Crystal & Space group & Case & Method & Remark & Result & measured \\
\hline
ordered Al0.25Ga0.75Bi & #215 & - & PBEsol & - & min. optical phonon freq. at Γ (imag. as negative) 29.75 cm-1 & - \\
rock salt HgTe & - & - & LDA & - & B0 67 GPa & HgTe (F-43m): bulk modulus 47.59 GPa \\
HfPdSi & Pnma & - & PBEsol & - & mass per unit volume 11.01 g cm⁻³; average nearest-neighbor distance ⟨dNN⟩ 2.548 Å; unit-cell edge length a 6.523 Å; b-axis length 3.849 Å; c 7.521 Å; mean bond length between the Pd site and its 6 nearest neighbours 2.603 Å & a = 6.57, b = 3.874, c = 7.565 Å (diffraction, on the paper's own axes) \\
Hf2ZrSnS8 & P2/m & +3.6% biaxial strain in the (001) plane, other dimensions held & PBE+D3(BJ) & - & calculated bandgap energy 0.00 eV & - \\
Co4Ba2Ge5 & #63 & - & PBE & - & highest spin magnetic moment among all atomic sites 0.000 μB & - \\
GaN & - & +0.75% equibiaxial strain in (0001) & PBEsol & - & unit-cell edge length a 3.205 Å; c 5.165 Å; mass per unit volume 6.051 g cm⁻³; average nearest-neighbor distance ⟨dNN⟩ 1.954 Å; shortest Ga nearest-neighbour distance 1.954 Å; longest Ga bond length in the first coordination shell 1.955 Å & unstrained GaN (P63mc): a = 3.19, c = 5.189 Å; unstrained GaN (hexagonal, P63mc): density 6.1 g/cm³ (293 K) \\
rock-salt LiCl & Fm-3m & - & SCAN & - & E_f -2.10 eV per atom & formation enthalpy -408 kJ/mol (298 K) \\
MnCs2Te2 & #72 & - & PBEsol & - & V/N 42.2 Å³/atom & volume 43.20 Å³/atom (diffraction) \\
SnSiO4 & Cmmm & +2% biaxial strain in the (001) plane & CHGNet 0.3.0 (machine-learned potential) & without LO-TO splitting & highest-frequency Γ mode without LO–TO splitting 769 cm-1 & - \\
InGa3Al2N6 & P-4m2 & +3% biaxial strain in the (001) plane & r2SCAN & - & calculated bandgap energy 1.72 eV & - \\
HfWAl2N4 & #156 & using the Cr2WHfN4 cell parameters & PBEsol & - & average nearest-neighbor distance ⟨dNN⟩ 2.054 Å; mean bond length between the Al site and its 6 nearest neighbours 2.038 Å & - \\
K2GeAs2 & #72 & - & PET-OMAD-S (machine-learned potential) & - & E_f -0.38 eV per atom & - \\
ordered Na0.5Li0.5S & #194 & - & PET-OMAD-S (machine-learned potential) & without LO-TO splitting & highest-frequency Γ mode without LO–TO splitting 468 cm-1 & - \\
ordered Ge0.125Si0.875 & #115 & - & r2SCAN & without LO-TO splitting & highest-frequency Γ mode without LO–TO splitting 509 cm-1 & - \\
MgO & Fm-3m & - & LDA & doubtful: it includes the strain energy of another functional's geometry & E_f -2.85 eV per atom & formation enthalpy -597.98 kJ/mol (298 K) \\
ordered In0.5Ga1.5NSb & #160 & - & PET-MAD-S 1.6 (machine-learned potential) & - & V/N 20.5 Å³/atom & - \\